DFT results

According to mTASK, tetragonal PbTiO3 (r2SCAN-optimized structure) has a computed minimum direct band gap of 3.85 eV.

According to r²SCAN with spin-orbit coupling, gahnite (ZnAl2O4) (r2SCAN-optimized structure) has a computed minimum direct band gap of 4.77 eV.

As measured, AlP (F-43m) has a smallest direct gap of 3.62 eV (zincblende, 300 K, excitonic gap, photoluminescence). At the r²SCANh level, zinc-blende AlP (No. 216) (r2SCAN-optimized structure) shows a computed minimum direct band gap of 4.42 eV.

At the HSE06+D3 level, KCu4AsS4 (No. 4) shows a computed minimum direct band gap of 2.32 eV.

According to r²SCAN+rVV10, corrected for spin-orbit coupling, Tl2BiP2S7 (No. 15) has a computed minimum direct band gap of 1.86 eV.

When Fe2B2O5 (P-1) is measured, the band gap is 3.6 eV (absorption edge from diffuse reflectance). At the optB86b-vdW level, Fe2B2O5 (No. 2) shows a computed minimum direct band gap of 0.39 eV.

As measured, Sr2Nb2O7 (Cmc21) has a band gap of 3.9 eV (layered perovskite). At the revPBE level, Sr2Nb2O7 (No. 36) shows a computed minimum direct band gap of 3.16 eV.

Measurements on Rb3Sb2Br9 (P-3m1) find an optical gap of 2.48 eV (at an unstated temperature). At the LAK level, Rb3Sb2Br9 (No. 164) (using the r2SCAN-rVV10 relaxed structure) shows a computed minimum direct band gap of 2.09 eV.

According to DFT-HSE06, hexagonal perovskite Ba5Ta4O15 (r2SCAN-optimized structure) has a computed minimum direct band gap of 4.58 eV.

As measured, NaNO2 (Imm2) has an optical gap of 3.14 eV (293 K). According to r²SCANh, NaNO2 (No. 44) has a computed minimum direct band gap of 4.11 eV.

At the revPBE+D3 level, sperrylite (PtAs2) shows a computed minimum direct band gap of 1.03 eV.

As measured, CdF2 (Fm-3m) has a smallest direct gap of 8.7 eV. According to HSEsol, fluorite CdF2 (No. 225) has a computed minimum direct band gap of 5.69 eV.

As measured, Ba5Nb4O15 (P-3m1) has a smallest direct gap of 3.9 eV (powder, diffuse reflectance). According to B3LYP, Ba5Nb4O15 (P-3m1) has a computed minimum direct band gap of 4.52 eV.

At the DFT-HSE06 level, Ba3ThSe7 (No. 44) shows a computed minimum direct band gap of 1.89 eV.

As measured, AuTeI (P21/c) has an optical gap of 0.9 eV (approximate value, spectral reflectance). At the HSE06+D3 level, AuTeI (P21/c) shows a computed minimum direct band gap of 1.40 eV.

Measurements on Tl3AsSe3 (R3m) find a band gap of 1.3 eV. At the HSE06, corrected for spin-orbit coupling level, Tl3AsSe3 (R3m) shows a computed minimum direct band gap of 1.33 eV.

At the DFT-HSE06 level, BaFeF4 (No. 36) shows a computed minimum direct band gap of 3.92 eV.

Measurements on Mg2SiO4 (Pnma) find an optical gap of 7.5 eV (forsterite, single crystal, onset of absorption, possibly excitonic, band gap may be higher, optical transmission). At the evGW0 level, forsterite (Mg2SiO4) (r2SCAN-optimized structure) shows a computed minimum direct band gap of 8.74 eV.

When GaF3 (R-3c) is measured, the band gap is 9.6 eV (rhombohedral). At the G0W0 from r²SCAN level, alpha-GaF3 (r2SCAN-optimized structure) shows a computed minimum direct band gap of 10.23 eV.

At the HSEsol level, NaInSe2 (No. 166) shows a computed minimum direct band gap of 2.12 eV.

According to rVV10, Ba2BiInSe5 (Cmc21) has a computed minimum direct band gap of 0.96 eV.

When NiCl2 (R-3m) is measured, the band gap is 4.7 eV. According to revPBE+D3, CdCl2-type NiCl2 (remark: D3 may have made this false) has a computed minimum direct band gap of 1.47 eV.

According to HSEsol, Rb2Zn3(SeO3)4 (P21/c) has a computed minimum direct band gap of 5.69 eV.

As measured, CsI (Pm-3m) has a band gap of 6.0 eV (approximate, undoped). At the r²SCAN, corrected for spin-orbit coupling level, CsCl-type CsI shows a computed minimum direct band gap of 4.28 eV.

According to BLYP, cubic perovskite KMnF3 (No. 221) has a computed minimum direct band gap of 2.64 eV.

At the DFT-HSE06 level, Na2SO3 (No. 147) shows a computed minimum direct band gap of 6.73 eV.

At the PBE0 level, BaSm2Ti4O12 (No. 6) (remark: 4f levels left out) shows a computed minimum direct band gap of 4.61 eV.

Experiment gives BeAl2O4 (Pnma) a band gap of 9.0 eV (single crystal, 300 K, estimate from VUV reflection and luminescence excitation spectra). According to QSGW with the vertex, BeAl2O4 (Pnma) (on the r2SCAN structure) has a computed minimum direct band gap of 11.02 eV.

Measurements on Bi2MnTe4 (R-3m) find a band gap of 0.17 eV (single crystal, 30 K, infrared interband onset). According to vdW-DF-cx, Bi2MnTe4 (No. 166) has a computed minimum direct band gap of 0.49 eV.

According to PBE0, CsCl-type CsAu (Pm-3m) (on the r2SCAN structure) has a computed minimum direct band gap of 2.39 eV.

At the HSE06+D3 level, K2Te (No. 225) shows a computed minimum direct band gap of 3.22 eV.

At the evGW0 level, LiSrAl3N4 (No. 2) (r2SCAN-optimized structure) shows a computed minimum direct band gap of 5.30 eV.